Computed values

We ran r²SCAN on orthorhombic ordered Na0.5Li0.5FeF3 (space group Amm2, orthorhombic) (spins ferromagnetic) and found that its maximum atom-resolved spin moment is 3.629 Bohr magnetons. We ran PW91 on rhombohedral FeCrO3 (space group R32, rhombohedral) (+2.25% biaxial strain in the (11-20) plane, other dimensions held) and found that its maximum atom-resolved spin moment is 3.846 Bohr magnetons. We ran LDA on trigonal CrAgCs2Cl6 (space group P-3m1, trigonal) (+1% uniaxial strain along [11-20]) and found that its maximum atom-resolved spin moment is 3.054 Bohr magnetons, its total energy per atom referenced to zero strain is 0.267 meV per atom and its σ (uniaxial, tension positive) is 0.328 GPa. We ran PBEsol on Ruddlesden–Popper Co2Sr3O5Cl2 (+1% biaxial strain in the (001) plane) (remark: doubtful) and found that its maximum atom-resolved spin moment is 1.326 Bohr magnetons. We ran r²SCAN on triclinic Fe3Li4O6 (space group P1, triclinic) and found that its maximum atom-resolved spin moment is 4.010 Bohr magnetons. When rhombohedral GaDyO3 (space group R3c, rhombohedral) is calculated with HSE06, the maximum atom-resolved spin moment is 4.933 Bohr magnetons. In experiments on HFeO2 (α (goethite), Pnma), the ordered moment is 4 μB (for Fe). We ran PBEsol on monoclinic HFeO2 (space group C2/c, monoclinic) and found that its maximum atom-resolved spin moment is 3.601 Bohr magnetons. We ran PBEsol on cubic FeAl3La4O12 (space group Im-3m, cubic) (+1.2% biaxial strain in the (001) plane) and found that its maximum atom-resolved spin moment is 3.912 Bohr magnetons. We ran r²SCAN+rVV10 on orthorhombic FeSe (space group Cmme, orthorhombic) (+0.75% biaxial strain in the (001) plane) and found that its maximum atom-resolved spin moment is 2.913 Bohr magnetons. Experiment gives unstrained MnPS3 (C2/m) an ordered moment of 4.43 μB (for Mn, by neutron diffraction). When MnPS3 (space group C2/m) (-0.5% biaxial strain in the (001) plane) is calculated with vdW-DF, the maximum atom-resolved spin moment is 4.360 Bohr magnetons. When Nd2AlGaO6 (space group R-3) (-1.5% biaxial strain in the (0001) plane) is calculated with revTPSS, the maximum atom-resolved spin moment is 2.787 Bohr magnetons. We ran PBEsol on cubic Co4NbTi (space group F-43m, cubic) (remark: doubtful) and found that its maximum atom-resolved spin moment is 0.115 Bohr magnetons. We ran PBEsol+U on tetragonal MnCaF4 (space group I4/mcm, tetragonal) (+2.4% biaxial strain in the (001) plane) and found that its maximum atom-resolved spin moment is 4.740 Bohr magnetons. We ran PBE+U on monoclinic Nb2NiMn2O8 (space group C2/c, monoclinic) and found that its maximum atom-resolved spin moment is 4.570 Bohr magnetons. When O3-NaVS2 (space group R-3m) is calculated with r²SCAN+rVV10 (remark: not the ground state), the maximum atom-resolved spin moment is 1.853 Bohr magnetons. We ran MS2 on a sheet of CrSBr (+2.4% uniaxial strain in its plane, at right angles to a shortest lattice vector) and found that its maximum atom-resolved spin moment is 2.761 Bohr magnetons. When hexagonal Mn9Cr3Gd2As7 (space group P-6, hexagonal) is calculated with PBE+U, the maximum atom-resolved spin moment is 6.970 Bohr magnetons. We ran PBE on monoclinic Ti3NbO8 (space group C2/m, monoclinic) and found that its maximum atom-resolved spin moment is 0.148 Bohr magnetons. We ran WC on orthorhombic VTi3O8 (space group Immm, orthorhombic) (+1% uniaxial strain along [010]) and found that its maximum atom-resolved spin moment is 0.697 Bohr magnetons. We ran PBE on tetragonal CoNa5SO2 (space group P4/mmm, tetragonal) (-1.5% biaxial strain in the (001) plane) and found that its maximum atom-resolved spin moment is 1.760 Bohr magnetons, its total energy per atom referenced to zero strain is 2.084 meV per atom and its direction-averaged in-plane stress σip (positive for tension) is -1.100 GPa. In experiments on unstrained Mn3MgLi2O8 (cation-ordered cubic spinel, P4332), the ordered moment is 3 μB (powder, for Mn, 1.8 K, SQUID magnetisation isotherm up to 7 T). When rhombohedral Mn3MgLi2O8 (space group R-3m, rhombohedral) (-1.6% biaxial strain in the (0001) plane) is calculated with PBEsol, the maximum atom-resolved spin moment is 2.711 Bohr magnetons. We ran PBEsol on cubic WNiPb2O6 (space group Fm-3m, cubic) (+2% uniaxial strain along [001], other dimensions held) and found that its maximum atom-resolved spin moment is 1.591 Bohr magnetons, its total energy per atom referenced to zero strain is 3.060 meV per atom and its σ (uniaxial, tension positive) is 4.277 GPa. We ran PBE+U on monoclinic VCaGeO5 (space group C2/c, monoclinic) and found that its maximum atom-resolved spin moment is 1.020 Bohr magnetons. We ran PBE on orthorhombic AlFeSc (space group Amm2, orthorhombic) and found that its maximum atom-resolved spin moment is 1.900 Bohr magnetons.